Simulation summary

Formula	Space group	System	Functional	Computed energy gap [eV]	lab value
(001)-oriented GaPt$_3$Fe surface	C2/c	6.6 Å thick film	HSE	0.00	-
Zn2CdHgTe2Se2	C2	-	Hartree-Fock	7.20	-
Ti2SnN	P63/mmc	(11-20) surface, 6.3 Å film	HSE03	0.00	-
WBi$_2$O$_6$	C2/m	-	GGA-PBEsol	1.91	-
Co$_4$Ir$_2$TaTi	Pmm2	-	PBEsol+DMFT	0.00	-
ZrMo2O8	C2/c	-	HSE	4.40	-
Sc$_3$AsS	P2$_1$/m	-	AM05	0.00	-
NaPoSe$_2$	I4$_1$/amd	-	r2SCAN+D3(BJ)+SOC	0.00	-
Pt4NiAg	P4/mmm	(110) surface, 5.8 Å film	HSE03	0.00	-
Zn$_3$Hg$_3$Se$_2$S$_2$Te$_2$	Cm	-	GGA-PBEsol	0.00	-
(100)-oriented SnCu$_2$Au$_2$Sb surface	I4mm	8.3 Å thick film	HSE	0.00	-
AgCuCo$_6$	Pmm2	-	GGA-PBEsol	0.00	-
SnSc$_2$MgO$_6$	-	(10$\bar{1}$0) thin film, about 9 Å thick, orientation given in the ordered crystal's axes, with indium in place of the outermost scandium	HSE	2.13	-
NbAgCs$_2$S$_4$	Fddd	-	HSE	3.22	-
IrAsTe	-	(010) thin film, thickness of about 12 Å, with substitution of the outermost Te by S	GGA-PBEsol	0.77	-
Tl6AsPO8	P3	-	GGA-PBEsol	2.39	-
(010)-oriented PdRb$_2$O$_2$ surface	Immm	12.3 Å thick film	HSE12s	1.84	-
PdAuBi4	P21/c	(010) surface, 3.4 Å film	r²SCAN	0.00	-
Al$_2$InP$_2$As	-	(100) thin film, about 8 Å thick, orientation given in the ordered crystal's axes, with nitrogen in place of the outermost arsenic	r²SCAN	0.80	-
(100)-oriented Al$_2$BP$_2$As surface	I$\bar{4}$m2	3.6 Å thick film	HSEsol	2.43	-
(11$\bar{2}$0)-oriented VCaB$_4$ surface	P6/mmm	7.6 Å thick film	HSE	0.00	-
GaIn$_4$N$_5$	Imm2	-	HSEsol	0.75	Ga0.2In0.8N (alloy, P63mc): band gap 0.98 eV (film, 10 K, photoluminescence)
(11$\bar{2}$0)-oriented Sn$_2$In$_6$Mg surface	P$\bar{3}$m1	7.8 Å thick film	r²SCAN	0.00	-
CdMgCa$_2$Sr$_2$P$_4$	Cm	-	HSE	1.83	-
InCuO$_3$	R3m	-	HSE	0.00	-
Pb$_2$Mg$_2$Cs$_4$AsP$_3$	Fmm2	-	HSE	0.00	-
CdS	P4$_2$/mnm	-	r²SCAN	1.72	CdS (wurtzite, P63mc): band gap 2.42 eV (at Γ)
(001)-oriented GaScO$_3$ surface	C2/c	10.6 Å thick film	HSE	4.67	-
In$_3$TeF$_7$	Cm	-	DFT-LDA	2.18	-
(11$\bar{2}$0)-oriented SnGe$_4$SSe$_4$ surface	R3m	7.9 Å thick film	HSE	1.39	-
Zn$_3$HfMg$_2$	-	(101) thin film, approx. thickness: 12 Å, orientation: {310} (parent cubic basis), substitution: In for outermost Mg	r²SCAN	0.00	-
ZnLi$_2$SiSe$_2$Te$_2$	C2	-	HSE	2.32	-